Calculated properties

At the r2SCAN meta-GGA level, YMn2Ga2C (P4/mmm) (-1% uniaxial strain along [100]) (remark: without LO-TO splitting) shows a highest phonon wavenumber at q = 0 (without LO–TO splitting) of 554 cm⁻¹. According to evGW@r2SCAN, CdHg3ZnS5 (R3m) (at 2 GPa) has a calculated band gap of 0.90 eV. According to r2SCAN meta-GGA, MgCdSe2 (P-4m2) has an atomic volume of 27.5 Å³ per atom. According to r2SCAN+D3(BJ), CaZn2GaAl (F222) has an atomic volume of 18.4 Å³ per atom. According to r2SCAN meta-GGA, CsAg5Bi2 (P3m1) has a calculated band gap of 0.00 eV. At the r2SCAN meta-GGA level, SrInS2Cl (C2/m) (on the lattice of SrBiS2Cl) shows a lowest optical phonon frequency at Γ (imaginary shown as negative) of -43.31 cm⁻¹, a relative permittivity ε_r (electronic contribution, averaged over directions) of 4.382 and a directionally averaged long-wavelength refractive index of 2.093. At the r2SCAN meta-GGA level, Fr2MnI5Cl (I4mm) shows a formation energy per atom of -1.30 eV/atom. At the DFT (PBEsol) level, Na2CuAsS4 (I-42m) (remark: doubtful) shows a relative permittivity ε_r (electronic contribution, averaged over directions) of 7.556 and a directionally averaged long-wavelength refractive index of 2.749. At the HSE06 hybrid DFT level, Tl2SBr5Cl (I4mm) shows an atomic volume of 30.9 Å³ per atom. Experimentally, unstrained Cu2CdSnS4 (tetragonal, I-42m) has a band gap of 1.39 eV. According to PBEsol+D3(BJ), stannite Cu2CdSnS4 (I-42m) (+1.2% uniaxial strain along [100]) has a calculated band gap of 0.00 eV. At the MS-PBEl level, TiTe3 (P4/mmm) shows a near-Fermi-level density of states (DOS, window half-width ≈ 0.2 eV) of 0.467 states/eV per atom, a DOS spin polarization near E_F of 43.91 % and a highest spin moment of any atom of 1.627 Bohr magnetons. At the DFT (PBEsol) level, B5NAs4 (Imm2) (remark: doubtful: the gap is so narrow that the bands may be inverted) shows a m_e* of 0.36 m_e. At the optPBE-vdW level, Ba2AuO2I (R-3m) shows a formation energy per atom of -2.16 eV/atom. At the DFT (PBEsol) level, strontium zinc oxide (Cmcm) shows a formation energy per atom of -2.15 eV/atom. Experimentally, YVO4 (I41/amd) has a C33 of 313.7 GPa (zircon, 300 K, ultrasonic) and a C44 of 48.2 GPa (zircon, 300 K, ultrasonic). Experimentally, YVO4 (I41/amd) has a Poisson's ratio of 0.33 (single crystal, Nd-doped). According to r2SCAN meta-GGA, wakefieldite (yttrium orthovanadate) has a second-order elastic constant C33 of 319.2 GPa, a second-order elastic constant C44 of 49.98 GPa, a Hill-averaged Poisson ratio of 0.332, a polycrystalline longitudinal sound velocity of 7.077 km/s, a polycrystalline transverse sound velocity of 3.552 km/s and a Debye temperature from elastic constants of 500.1 K. According to DFT (PBEsol), AgMg2BO4 (I-42m) has an atomic volume of 10.5 Å³ per atom. At the evGW@r2SCAN level, β-selenium dioxide (Pmc21) (+0.8% biaxial strain in the (001) plane) shows a calculated lowest direct bandgap of 6.544 eV. At the HSE06 hybrid DFT level, MgCdS2 (R3m) (+1.5% biaxial strain in the (0001) plane) shows a calculated lowest direct bandgap of 2.941 eV. At the HSE12 level, Sr2KTl3O4 (Cm) shows a calculated band gap of 2.51 eV. At the DFT (PBEsol) level, Mg2Cd2HgTe5 (R3m) (-2.4% biaxial strain in the (0001) plane) shows a lowest optical phonon frequency at Γ (imaginary shown as negative) of 16.75 cm⁻¹. At the M05-2X level, potassium dichloroargentate (P-4m2) shows a calculated lowest direct bandgap of 5.349 eV. According to vdW-DF-C09, CaAg2Se2 (P-3m1) has an atomic volume of 22.6 Å³ per atom. At the DFT (PBEsol) level, barium metaphosphate (P-31m) (on the lattice of RaP2O6) shows a static dielectric constant κ of 11.7. At the PET-OMAD-S (machine-learned potential) level, InGaBi2 (P3m1) (remark: metallic, and in good metals electrons carry most of the heat; the lattice part leaves out scattering by electrons, so may be too high) shows a lowest optical phonon frequency at Γ (imaginary shown as negative) of 22.33 cm⁻¹, a mean κ_lat (T = 300 K) of 2.491 W/(m K), a lattice thermal conductivity perpendicular to the c axis at 300 K of 2.398 W/(m K), a κ_ph ∥ c at 300 K of 2.678 W/(m K) and a lattice thermal conductivity (κ_xx + κ_yy + κ_zz)/3 at 300 K with one isotope per element of 2.494 W/(m K). At the rVV10 level, AsPO2F2 (P1) shows a maximum zone-centre vibrational frequency of the computational cell of 831.0 cm⁻¹. At the r2SCAN meta-GGA level, ScRhPt2 (P4/mmm) shows a lattice parameter a of 3.925 angstrom, a unit cell dimension c of 3.997 angstrom, a ρ_calc of 14.51 g/cm^3, an average nearest-neighbor distance of 2.776 angstrom, a shortest Pt–neighbor distance in the first coordination shell of 2.776 angstrom and a longest Pt bond length in the first coordination shell of 2.801 angstrom. According to rVV10, Te4Sb3AsCl4 (Cm) (-1% biaxial strain in the (001) plane) has a lattice parameter a of 12.52 angstrom, a unit-cell edge length b of 8.272 angstrom, a unit cell dimension c of 9.393 angstrom, a ρ_calc of 4.843 g/cm^3, an average nearest-neighbor distance of 2.836 angstrom and a shortest Te–neighbor distance in the first coordination shell of 2.755 angstrom. At the r2SCAN meta-GGA level, Fe2RuGa3 (P4/mmm) (remark: doubtful: it relaxed to a cell whose proportions differ from the given one's by over 8%) shows a near-Fermi-level density of states (DOS, window half-width ≈ 0.2 eV) of 0.589 states/eV per atom, a DOS spin polarization near E_F of -51.01 %, a VRH shear modulus G of 34.48 GPa, an isotropic Young's modulus in the Voigt–Reuss–Hill (VRH) scheme of 96.35 GPa, a second-order elastic constant C11 of 187.0 GPa and a second-order elastic constant C12 of 152.3 GPa. According to DFT (PBEsol), RbCd5 (P6/mmm) has a resistivity–mean free path product in the basal plane of 22.26 10⁻¹⁶ Ω m², a ρ_0 × λ (∥ c) of 9.331 10⁻¹⁶ Ω m², a Hill-averaged Poisson ratio of 0.319, a polycrystalline longitudinal sound velocity of 2.749 km/s, a polycrystalline transverse sound velocity of 1.417 km/s and a Debye temperature from elastic constants of 158.8 K. In the lab, BaO (Fm-3m) shows a highest zone-centre phonon of 146 cm⁻¹ (infrared TO mode). At the DFT (PBEsol) level, BaO (P63mc) (remark: without LO-TO splitting) shows a highest phonon wavenumber at q = 0 (without LO–TO splitting) of 377 cm⁻¹. At the DFT-LDA level, B2 TiRu (Pm-3m) (-3% uniaxial strain along [111]) shows a lowest optical phonon frequency at Γ (imaginary shown as negative) of 230.8 cm⁻¹. At the rVV10 level, Nb5VMo2 (C2) (-4.5% uniaxial strain along [100], other dimensions held) shows a near-Fermi-level density of states (DOS, window half-width ≈ 0.2 eV) of 0.939 states/eV per atom.